{"compound": "α-quartz SiO2", "method": "DFT (r2SCAN)", "bulk modulus [GPa]": 39, "measured": "bulk modulus 37.8 GPa (295 K, Voigt-Reuss-Hill average of measured elastic constants)"}
{"compound": "Ag2HgSiS2Se2", "space_group": "Fmm2, no. 42", "method": "PET-MAD-S 1.6+D3(BJ) (machine-learned potential)", "bulk modulus [GPa]": 56}
{"compound": "CaCu2In", "space_group": "Fm-3m, no. 225", "method": "PET-OMAD-S (machine-learned potential)", "bulk modulus [GPa]": 69}
{"compound": "CsLiZrF6", "space_group": "P312, no. 149", "method": "hybrid DFT (HSE06)", "bulk modulus [GPa]": 22}
{"compound": "Mg2NbPd2Au", "space_group": "I4/mmm", "method": "PET-OMat-S (machine-learned potential)", "bulk modulus [GPa]": 112}
{"compound": "La6Sb2BiAs3", "space_group": "C2", "method": "PET-OMat-S (machine-learned potential)", "bulk modulus [GPa]": 54}
{"compound": "Al2Ga2TiO8", "space_group": "C2/m, no. 12", "method": "SevenNet-0 (machine-learned potential)", "bulk modulus [GPa]": 153}
{"compound": "Ba2HfPdO6", "space_group": "Fm-3m, no. 225", "method": "DFT (r2SCAN)", "bulk modulus [GPa]": 170}
{"compound": "BeOsSi", "space_group": "I4mm, no. 107", "method": "N12", "bulk modulus [GPa]": 260}
{"compound": "AlGaS2", "space_group": "Cm", "method": "rVV10", "bulk modulus [GPa]": 31}
{"compound": "Ca2Pt2Sn", "space_group": "Immm, no. 71", "method": "hybrid DFT (HSE06)", "bulk modulus [GPa]": 83}
{"compound": "CuZrP2", "space_group": "P4/nmm", "method": "DFT (PBEsol)", "bulk modulus [GPa]": 150}
{"compound": "Hf4NbWAl6", "space_group": "C2/m", "method": "hybrid DFT (HSE06)", "bulk modulus [GPa]": 132}
{"compound": "MgLaPtGe2", "space_group": "I-4m2, no. 119", "method": "DFT (PBEsol)", "bulk modulus [GPa]": 102}
{"compound": "Ti6In2P", "space_group": "P-62m, no. 189", "method": "DFT (PBEsol)", "bulk modulus [GPa]": 119}
{"compound": "ScNb2Zn", "space_group": "P4/mmm, no. 123", "method": "PET-OMat-S (machine-learned potential)", "remark": "doubtful: the cell is unstable against strain in DFT", "bulk modulus [GPa]": 116}